Simulation summary

According to GGA-PBEsol, Sc$_{12}$MnCoTe$_{4}$ (#189) (at a pressure of 8 GPa) has an a of 7.431 Å, a c-axis lattice parameter of 7.236 Å, a ρ$_{calc}$ of 5.585 g/cm^3, a nearest-neighbor distance averaged over all atoms of 2.731 Å, a d$_{min}$(Co–first shell) of 2.524 Å and a first-shell Co bond distance (max.) of 2.524 Å.

According to RPBE, RuLaSr2O6 (#148) (remark: not the ground state) has a net magnetic moment μ of 0.30 μ_B/atom.

According to GGA-PBEsol, stannite-type Cu$_{2}$ZnGeTe$_{4}$ (remark: without LO-TO splitting) has a highest Γ-point phonon frequency of 221 1/cm.

According to GGA-PBEsol, Ta$_{2}$NbN$_{3}$ (#155) ((10$\bar{1}$0)-plane biaxial strain: +1.6%) has a cell volume per atom of 10.9 Å³/atom.

In experiments on PtO (P42/mmc), the volume is 12.34 Å³/atom (diffraction). According to MACE-MPA-0 (machine-learned potential), PtO (platinum(II) oxide) (#131) (remark: doubtful: it relaxed to a cell whose proportions differ from the given one's by over 8%) has a cell volume per atom of 12.8 Å³/atom.

According to GGA-PBEsol, Co$_{3}$Au$_{3}$Sn$_{2}$ (#187) (ε$_{biax}$ = +3% in the (0001) plane, all other strains zero) has a density of states within about 0.2 eV of the Fermi energy of 1.257 states/eV per atom, a spin polarization ratio near the Fermi energy of -63.75 %, a largest local spin magnetic moment μ$_{spin}$ of 1.290 μ_B and a mean in-plane normal stress in the tension-positive convention of 6.620 GPa.

At the EAM (force field) level, Fe$_{13}$Co$_{3}$ (#123) ((001)-plane biaxial strain: -1.5%) shows a strain energy per atom of 2.898 meV/atom and a mean in-plane normal stress in the tension-positive convention of -2.621 GPa.

According to MS2, Mo$_{3}$B (#63) (remark: doubtful: it includes the strain energy of another functional's geometry) has a formation enthalpy of -0.14 eV atom⁻¹.